Task: estimate the r²SCAN result for Ti8In [I4/mmm].
Answer: D(E) averaged from about 0.2 eV below to about 0.2 eV above E_F 1.060 states/eV per atom

Q: What does PET-OMAD-S (machine-learned potential) give for Pb3HgSnTe5 [R3m]?
A: The average volume per atom is 31.6 Å3/atom.

Q: What does r²SCAN+SOC give for NbCoNiSi₂ [I4̄m2]?
A: The D(E) averaged from about 0.2 eV below to about 0.2 eV above E_F is 0.429 states/eV per atom, the maximum atom-resolved spin moment is 0.729 Bohr magnetons and the magnitude of the largest atomic orbital magnetic moment is 0.030 Bohr magnetons.

Q: What does GGA-PBEsol give for MnNi₃S₄ [P4̄3m] (-2.25% biaxial strain in the (110) plane, other dimensions held)?
A: The D(E) averaged from about 0.2 eV below to about 0.2 eV above E_F is 0.581 states/eV per atom, the E_strained − E_unstrained is 9.316 meV atom⁻¹ and the average of the two in-plane principal stresses (tension taken as positive) is -4.232 GPa.

Task: estimate the GGA-PBEsol result for ScRhCuMg [F4̄3m] (remark: doubtful: two programs disagree under PBEsol).
Answer: bulk resistivity at room temperature 16.1 uOhm cm

Q: What does MS-PBEl give for CoNi3 [R-3m] (+2.4% biaxial strain in the (0001) plane, other dimensions held)?
A: The total magnetic moment per atom is 0.97 μ_B/atom.
Experimentally, unstrained CoNi3 (alloy, Fm-3m) has a saturation moment per atom of 0.9625 μB (magnetic induction).

Q: What does GGA-PBEsol give for RbNCO [R3m]?
A: The static relative permittivity is 4.1.

Task: estimate the r²SCAN result for Ta₇Cr [Cmmm].
Answer: D(E) averaged from about 0.2 eV below to about 0.2 eV above E_F 1.232 states/eV per atom

Task: estimate the GGA-PBEsol result for ZnZr₃Ti₂ [P4/mmm].
Answer: calculated bandgap 0.00 eV

Q: What does HSE give for AuAg₂Sn [I4̄m2] (remark: doubtful: it includes the strain energy of another functional's geometry)?
A: The formation energy is -0.05 eV/atom.

Q: What does SCAN give for K₂MgGeTe₄ [I4̄2m]?
A: The calculated bandgap is 0.97 eV.

Q: What does r²SCAN give for ordered KGa₀.₅Al₀.₅O₂ [I4̄]?
A: The average volume per atom is 14.7 Å3/atom.

Q: What does HSE give for Mg2Zn3CdS2Se4 [P1] (-3% biaxial strain in the (100) plane)?
A: The unit-cell parameter a is 6.813 angstrom, the b-axis length is 6.831 angstrom, the cell length c is 6.851 angstrom, the ρ_calc is 4.428 g/cc, the average nearest-neighbor distance is 2.394 angstrom and the shortest Mg nearest-neighbour distance is 2.402 angstrom.

Q: What does HSE give for ZnNiH₃ [Pm3̄m]?
A: The average volume per atom is 7.1 Å3/atom.

Task: estimate the r²SCAN result for Rb₃WO₃F₃ [R3] (+4.5% shear strain between [1-100] and [11-20]).
Answer: frequency of the lowest Γ-point optical mode (negative values denote imaginary frequencies) 44.29 cm⁻¹, average electronic part of the relative permittivity 2.411 and directionally averaged long-wavelength refractive index 1.553

Q: What does GGA-PBEsol give for PtAl₇ [P1̄]?
A: The incompressibility is 110 GPa.

Task: estimate the PET-MAD-S 1.6 (machine-learned potential) result for RbIF₂ [P6₃/mmc] (on the lattice of CsIF2) (remark: without LO-TO splitting).
Answer: highest optical phonon frequency at Γ 474 cm⁻¹

Task: estimate the OFR2 result for Hf4PdPt3Ge4 [P-43m].
Answer: formation energy -0.96 eV/atom

Q: What does DFT-LDA give for triberyllium dinitride [P6₃/mmc]?
A: The frequency of the lowest Γ-point optical mode (negative values denote imaginary frequencies) is 236.5 cm⁻¹, the average electronic part of the relative permittivity is 4.762, the directionally averaged long-wavelength refractive index is 2.182 and the birefringence n_∥ − n_⊥ relative to the optic axis is 0.210.

Task: estimate the r²SCAN result for V₃Mo₂ [R3̄m] (at 6 GPa).
Answer: relative volume change -2.517 %

Q: What does vdW-DF2 give for Ba4CdTe5 [I4/mmm]?
A: The calculated bandgap is 0.30 eV.

Task: estimate the rVV10 result for LaSeBr [P4/nmm].
Answer: formation energy -2.10 eV/atom

Q: What does GGA-PBEsol give for Y₂ScRh₃Ni₃In₃ [Imm2] (+1% biaxial strain in the (010) plane, other dimensions held)?
A: The frequency of the lowest Γ-point optical mode (negative values denote imaginary frequencies) is 52.56 cm⁻¹.

Task: estimate the r²SCAN result for Ag₂SiS₃ [Cmc2₁].
Answer: formation energy -0.48 eV/atom

Task: estimate the BEEF-vdW result for Pb2SnSSe2 [P-3m1] (+2% biaxial strain in the (10-10) plane, other dimensions held).
Answer: frequency of the lowest Γ-point optical mode (negative values denote imaginary frequencies) -59.16 cm⁻¹

Task: estimate the HISS result for AlB₄N₄P [R3m] (+2.4% shear strain between [11-20] and [1-100]).
Answer: E_strained − E_unstrained 3.013 meV atom⁻¹ and shear stress τ 5.166 GPa

Task: estimate the r²SCAN result for ScGaWO6 [P-31c] (on the lattice of ScInWO6) (remark: without LO-TO splitting).
Answer: highest optical phonon frequency at Γ 746 cm⁻¹

Task: estimate the HSE result for LaTaAsO [P4/nmm] (on the lattice of LaTaPO) (remark: without LO-TO splitting).
Answer: highest optical phonon frequency at Γ 467 cm⁻¹

Task: estimate the AM05 result for TiCuZnAl [F4̄3m].
Answer: D(E) averaged from about 0.2 eV below to about 0.2 eV above E_F 0.583 states/eV per atom and avg. Fermi velocity v_F 3.113 10⁵ m/s

Q: What does MACE-MPA-0 (machine-learned potential) give for CuFeI4 [I-4] (remark: not the ground state)?
A: The average volume per atom is 40.7 Å3/atom.

Q: What does r²SCAN give for Ag₃AuTe₂ [R32]?
A: The average volume per atom is 25.5 Å3/atom.
Experiment gives Ag3AuTe2 (I4132) a volume of 23.37 Å³/atom (diffraction).

Task: estimate the PET-OMAD-S (machine-learned potential) result for CuAl2-type RhZr₂.
Answer: average volume per atom 19.2 Å3/atom